InAl4N2P3 (R3m) was studied in DFT (PBEsol), where its E_f equals -0.50 eV atom⁻¹. Within TM, In4CuO7 (C2/m, no. 12) is found to have a D(E) averaged from about 0.4 eV below to about 0.4 eV above EF of 0.085 states/eV per atom. Within DFT (PBEsol), L10 FePt (P4/mmm, no. 123) is found to have a total magnetic moment per atom of 1.60 μB/atom. In experiments on FePt (P4/mmm), the net moment is 1.7 μB/atom. Within DFT (PBEsol), NbMo (Pm-3m, no. 221) (uniaxial [110] strain of -3%) is found to have a D(E) averaged from about 0.2 eV below to about 0.2 eV above EF of 0.574 states/eV per atom, a mean magnitude of the group velocity on the Fermi surface of 8.441 10⁵ m/s, an elastic strain energy of 10.85 meV/atom and a uniaxial stress σ (positive in tension) of -6.669 GPa. Zn2Cd2S2SeTe (Amm2, no. 38) was studied in DFT (r2SCAN), where its E_f equals -0.73 eV atom⁻¹. CdMnSi (P4/nmm, no. 129) was studied in DFT (PBEsol), where its total magnetic moment per atom equals 0.00 μB/atom. Within SevenNet-0 (machine-learned potential), Hf2CAs (P6_3/mmc, no. 194) is found to have a mean atomic volume of 15.9 Å³ per atom. Mn2FeGa3 (P4/mmm, no. 123) was studied in LDA (VWN), where its D(E) averaged from about 0.4 eV below to about 0.4 eV above EF equals 0.751 states/eV per atom, its near-EF spin polarization equals -32.67 % and its largest atomic spin magnetic moment equals 2.504 μB. PbSi2Ge3 (F222, no. 22) was studied in DFT (r2SCAN), where its density equals 5.481 g/cc and its nearest-neighbor distance averaged over all atoms equals 2.471 Å. Ba2Bi2O5 (P21/c) (-0.75% uniaxial strain along [010]) was studied in hybrid DFT (HSE06), where its theoretical minimum vertical band gap equals 3.016 eV. BaCaSbH (P6_3mc, no. 186) was studied in DFT (r2SCAN), where its density equals 3.785 g/cc, its nearest-neighbor distance averaged over all atoms equals 2.644 Å, its length of lattice vector a equals 5.107 Å, its c equals 11.66 Å and its Sb-site bond length averaged over the 3 nearest neighbours equals 3.066 Å. WO3 (P-421m) (-2.4% uniaxial strain along [001]) was studied in DFT (r2SCAN), where its c equals 3.798 Å. Within DFT (PBEsol), RbRhS2 (R3m, no. 160) (same cell size and shape as CsRhS2) is found to have a bulk modulus B of 54 GPa. Within DFT (r2SCAN), MgIr2O6 (P4_2/mnm, no. 136) is found to have an E_f of -1.35 eV atom⁻¹. Within DFT (r2SCAN), IrSi (Pm-3m, no. 221) (remark: doubtful: the cell is unstable against strain in DFT) is found to have an elastic stiffness coefficient c11 of 77.40 GPa, an elastic stiffness coefficient c12 of 365.6 GPa and an elastic stiffness coefficient c44 of 90.44 GPa. Y3PdZn2 (P4/mmm) (-2.4% uniaxial strain along [001]) was studied in DFT (LDA), where its D(E) averaged from about 0.2 eV below to about 0.2 eV above EF equals 0.677 states/eV per atom. Within SG4, ZrTa5B6 (C2/m, no. 12) (biaxial ε∥ = +2%, (001) plane) is found to have a D(E) averaged from about 0.4 eV below to about 0.4 eV above EF of 0.210 states/eV per atom, an elastic strain energy of 14.30 meV/atom and a mean in-plane stress (negative in compression) of 9.350 GPa. Within hybrid DFT (HSE06), Ag2GeS2Te (Cmc2_1, no. 36) is found to have a density of 5.216 g/cc, a nearest-neighbor distance averaged over all atoms of 2.383 Å, a length of lattice vector a of 12.09 Å, a b lattice parameter of 7.290 Å, a c of 6.937 Å and a Ge-site bond length averaged over the 2 nearest neighbours of 2.190 Å. Ge3SnSe2Te2 (P4mm, no. 99) (uniaxial [110] strain of -0.8%) was studied in hybrid DFT (HSE06), where its mean lateral strain ε_lat equals 0.034 %. Within hybrid DFT (HSE06), In2Ga2AsSb3 (P4mm, no. 99) (remark: doubtful: it includes the strain energy of another functional's geometry) is found to have an E_f of 0.06 eV atom⁻¹. Within rev-vdW-DF2, AgC4N3 (Ima2, no. 46) (at a pressure of 2 GPa) is found to have a length of lattice vector a of 7.844 Å, a b lattice parameter of 8.922 Å, a c of 6.421 Å, a density of 2.925 g/cc, a nearest-neighbor distance averaged over all atoms of 1.312 Å and a shortest N nearest-neighbour distance of 1.168 Å. Measurements on AgC4N3 (Ima2) find a = 8.064, b = 9.777, c = 6.279 Å (single crystal, 100 K, single-crystal X-ray diffraction, on the paper's own axes). Within hybrid DFT (HSE06), PdNiIn4 (P4/mmm, no. 123) (same cell size and shape as PdAuIn4) is found to have a D(E) averaged from about 0.2 eV below to about 0.2 eV above EF of 0.356 states/eV per atom. Rb3Na3Cd6AsP5 (P31m, no. 157) was studied in hybrid DFT (HSE06), where its theoretical energy gap equals 0.94 eV. Hf3Zr2TaN6 (P3m1, no. 156) was studied in HISS, where its D(E) averaged from about 0.4 eV below to about 0.4 eV above EF equals 0.207 states/eV per atom. Within PET-OMAD-S (machine-learned potential), cubic perovskite PbSnO3 is found to have a mean atomic volume of 13.5 Å³ per atom. When PbSnO3 (Fd-3m) is measured, the volume is 15.39 Å³/atom (diffraction). Cu4Cd3SnBi4 (P-43m, no. 215) was studied in hybrid DFT (HSE06), where its theoretical energy gap equals 0.00 eV. C28H24N2O4S4 (P-1) (at 2 GPa) was studied in revPBE0, where its theoretical energy gap equals 2.16 eV. Ti3Pd2PtIn3 (P-62m, no. 189) (uniaxial [0001] strain of +3.6%) was studied in DFT (LDA), where its theoretical energy gap equals 0.00 eV. Within vdW-DF3-opt2, gamma-MgH2 (Pbcn) is found to have a mean atomic volume of 9.9 Å³ per atom. In experiments on MgH2 (P42/mnm), the volume is 10.27 Å³/atom (diffraction). Within DFT (PBEsol), InBi (P-6m2, no. 187) (remark: doubtful: the k-mesh, or the interpolation on it, may be too coarse) is found to have a D(E) averaged from about 0.2 eV below to about 0.2 eV above EF of 0.543 states/eV per atom. Within rev-vdW-DF2, Ge2TiCl7F (Cm, no. 8) is found to have an E_f of -1.45 eV atom⁻¹. Ta2Si (I4/mcm, no. 140) (uniaxial [100] strain of +0.8%) was studied in HISS, where its D(E) averaged from about 0.2 eV below to about 0.2 eV above EF equals 0.344 states/eV per atom, its elastic strain energy equals 0.724 meV/atom and its uniaxial stress σ (positive in tension) equals 2.050 GPa.